DFT results

Within DFT (r2SCAN), monoclinic BaSr4N2Se2 (space group C2/m) (lattice parameters set to BaSr4N2S2 values) (remark: doubtful) is found to have a mean clamped-ion dielectric constant of 5.636 and a n_avg (long-wavelength limit, mean over directions) of 2.374. Within DFT (r2SCAN), orthorhombic CsRb2AgF4 (cesium rubidium silver fluoride) (space group Imm2) is found to have a mean clamped-ion dielectric constant of 2.370 and a n_avg (long-wavelength limit, mean over directions) of 1.540. triclinic TlPS2Se2 (space group P1) (lattice parameters set to InPS2Se2 values) was studied in DFT (PBEsol) (remark: doubtful), where its mean clamped-ion dielectric constant equals 9.622 and its n_avg (long-wavelength limit, mean over directions) equals 3.102. Within r2SCAN+D3(BJ)-ATM, AgInBr2I2 (space group P1) is found to have a mean clamped-ion dielectric constant of 3.662 and a n_avg (long-wavelength limit, mean over directions) of 1.913. Within DFT (PBEsol), rhombohedral YCd2BiO6 (yttrium cadmium bismuth oxide) (space group R3) (remark: doubtful) is found to have a mean clamped-ion dielectric constant of 5.454 and a n_avg (long-wavelength limit, mean over directions) of 2.335. Within r2SCAN+D3(BJ), orthorhombic SrCa2SSe2 (space group Immm) (-3.6% equibiaxial strain in (001)) is found to have a mean clamped-ion dielectric constant of 4.933 and a n_avg (long-wavelength limit, mean over directions) of 2.221. rhombohedral Mg4S5O3 (space group R3) was studied in r2SCAN+D3(BJ)-ATM, where its mean clamped-ion dielectric constant equals 4.952, its n_avg (long-wavelength limit, mean over directions) equals 2.225 and its Δn (ne − no) equals 0.146. monoclinic Rb2NaRhI4Br2 (space group C2/m) (at 2 GPa) was studied in DFT (r2SCAN), where its mean clamped-ion dielectric constant equals 4.446 and its n_avg (long-wavelength limit, mean over directions) equals 2.109. PdP2O6 (space group Pmna) was studied in DFT (r2SCAN), where its mean clamped-ion dielectric constant equals 3.026 and its n_avg (long-wavelength limit, mean over directions) equals 1.740. Within DFT (PBEsol), BaCdSnO4 (space group Pmc21) is found to have a mean clamped-ion dielectric constant of 4.565 and a n_avg (long-wavelength limit, mean over directions) of 2.137. Within r2SCAN+D3(BJ)-ATM, tetragonal ZnS (zinc sulfide) (space group I4/m) is found to have a mean clamped-ion dielectric constant of 4.657, a n_avg (long-wavelength limit, mean over directions) of 2.158 and a Δn (ne − no) of 0.034. In the lab, ZnS (F-43m) shows a refractive index of 2.26 (infrared ATR crystal). In the lab, ZnS (wurtzite, P63mc) shows a size of the birefringence of 0.004 (single crystal, at 1400 nm). In the lab, ZnS (zincblende, F-43m) shows an electronic permittivity of 5.14. trigonal Na2TiF6 (sodium titanium fluoride) (space group P-31m) was studied in DFT (PBEsol), where its mean clamped-ion dielectric constant equals 2.240, its n_avg (long-wavelength limit, mean over directions) equals 1.497 and its Δn (ne − no) equals 0.014. Experiment gives Na2TiF6 (P321) a refractive index of 1.419 (at 589 nm, middle principal value). triclinic NaAg2BiBrCl5 (space group P1) was studied in DFT (PBEsol), where its mean clamped-ion dielectric constant equals 4.278 and its n_avg (long-wavelength limit, mean over directions) equals 2.068. Within r2SCAN+D3(BJ)-ATM, monoclinic Sc3Al3P2O6 (space group C2/m) is found to have a mean clamped-ion dielectric constant of 6.972 and a n_avg (long-wavelength limit, mean over directions) of 2.640. Within DFT (PBEsol), LiIrSe2 (space group R-3m) (+3% biaxial strain in the (11-20) plane) (remark: doubtful) is found to have a mean clamped-ion dielectric constant of 13.96 and a n_avg (long-wavelength limit, mean over directions) of 3.736. AgZnHgI5 (space group P1) was studied in DFT (PBEsol), where its mean clamped-ion dielectric constant equals 5.022 and its n_avg (long-wavelength limit, mean over directions) equals 2.241. Within DFT (PBEsol), Na2Au2SnPbO4 (space group C2) (remark: doubtful) is found to have a mean clamped-ion dielectric constant of 9.439 and a n_avg (long-wavelength limit, mean over directions) of 3.072. Within r2SCAN+D4, KNa5H4F2 (space group Cmmm) is found to have a mean clamped-ion dielectric constant of 2.480 and a n_avg (long-wavelength limit, mean over directions) of 1.575. ideal beta-cristobalite GeO2 was studied in DFT (PBEsol), where its mean clamped-ion dielectric constant equals 2.413, its n_avg (long-wavelength limit, mean over directions) equals 1.553 and its Δn (ne − no) equals 0.000. As measured, GeO2 (P42/mnm) has an electronic permittivity of 4.1 (in the basal plane). As measured, GeO2 (amorphous) has a refractive index of 1.607 (at 589 nm). As measured, GeO2 (hexagonal, P3121) has a size of the birefringence of 0.04. Within DFT (PBEsol), InAl2NP2 (space group Imm2) (remark: doubtful) is found to have a mean clamped-ion dielectric constant of 8.813, an isotropic average of the lattice thermal conductivity tensor at 300 K of 25.90 W m⁻¹ K⁻¹, an isotopically pure lattice thermal conductivity κ_pure at 300 K, averaged over x, y and z of 25.96 W m⁻¹ K⁻¹ and a n_avg (long-wavelength limit, mean over directions) of 2.969. tetragonal Fr5HBr4 (space group I4/m) was studied in DFT (r2SCAN), where its mean clamped-ion dielectric constant equals 2.611, its n_avg (long-wavelength limit, mean over directions) equals 1.616 and its Δn (ne − no) equals -0.003. Within DFT (PBEsol), cubic Cs2NaAlBr6 (cesium sodium aluminum bromide) (space group Fm-3m) is found to have a mean clamped-ion dielectric constant of 3.342, a n_avg (long-wavelength limit, mean over directions) of 1.828 and a Δn (ne − no) of 0.000. Within r2SCAN+D4, wurtzite-derived Mg2PN3 is found to have a mean clamped-ion dielectric constant of 3.970 and a n_avg (long-wavelength limit, mean over directions) of 1.992. triclinic C2BrNO (space group P-1) was studied in SG4, where its mean clamped-ion dielectric constant equals 2.398 and its n_avg (long-wavelength limit, mean over directions) equals 1.548.